Calculated properties

BiRbS2 (space group R-3m) by HSE06 with spin-orbit coupling => ΔE_g (smallest vertical gap minus band gap, HSE06 with SOC) 0.37 eV, SOC-induced band gap narrowing (HSE06) 0.57 eV
Al2GeTe (space group I-42d), (110) surface by the study of adsorption in HSE06 (starting from r2SCAN+rVV10's structures) => DFT-HSE06 adsorption energy of atomic hydrogen -0.04 eV
ordered SnSe0.0625S1.9375(10-11) (space group R3m) by DFT (r2SCAN) => surface energy per unit area 0.40 J m⁻²
AlGeO3 (space group P-31m) by an optimally tuned hybrid (PBE-based, with a spin-orbit correction) => calculated E_g^dir − E_g (optimally tuned hybrid) 0.00 eV
GaCuMg (space group Amm2) by DFT (r2SCAN) => shear modulus G 42 GPa, E 107 GPa
CuNiFeGe2(001) (space group Pmma) by DFT (r2SCAN) => surface energy per unit area 1.54 J m⁻²
Mg2InSbN4 (space group Pmn21) by DFT (r2SCAN) => D_calc 5.09 g/cm^3, formation energy with respect to competing phases 7 meV/atom, crystal binding energy relative to isolated atoms 3.89 eV/atom
Sr3Pt2Zn3 (space group Cmcm), (001) surface by DFT (r2SCAN) => E_vac − E_F 3.24 eV
AlGaCu2Te4 (space group I-4) by r2SCAN+rVV10 => calculated smallest valence-to-conduction band separation at the same k-point 1.08 eV; vs experiment: AlGaCu2Te4 (alloy, I-42d): band gap = 1.42 eV (nanostructure)
Bi2Mg2Sr (space group P-3m1) by r2SCAN+rVV10 => shear modulus G 26 GPa, E 64 GPa
ScBiSe3 (space group Pnma) by DFT (r2SCAN) => D_calc 5.99 g/cm^3, formation energy with respect to competing phases 16 meV/atom, crystal binding energy relative to isolated atoms 3.96 eV/atom
MoBi2O6 (space group Aea2), Hf incorporated on the Bi sublattice by the study of a defect in HSE06 (with r2SCAN's lattice and size correction) => HSE06-calculated depth ΔE of the deepest defect level from the closer of E_c and E_v 0.34 eV, ionisation energy of the Hf donor (E_CBM − E_D) from HSE06 0.34 eV
Mo2V3O12 (space group Pbcn) by DFT (r2SCAN) => largest local moment 0.56 μ_B, magnetization 0.13 T, absolute value of the spin polarization at E_F 98 %, energy by which FM order is favored over the best competing order 22 meV per magnetic atom
SnHgAg2TeS3 (space group Cm) by G0W0 from r2SCAN (with r2SCAN's spin-orbit coupling added) => calculated lowest direct energy gap at the G0W0 level including spin–orbit interaction 0.55 eV, calculated minimum direct gap minus fundamental gap from G0W0 with spin-orbit coupling 0.00 eV
NiCoSi(210) (space group Pnma) by DFT (r2SCAN) => E_ads(C) from r2SCAN 2.436 eV, E_ads of CH3 (r2SCAN) 0.56 eV, r2SCAN adsorption energy of C relative to that of CH3 1.87 eV
Ba2GeSi3O10 (space group P21) by r2SCAN+rVV10 => net magnetic moment μ 0.00 μ_B/atom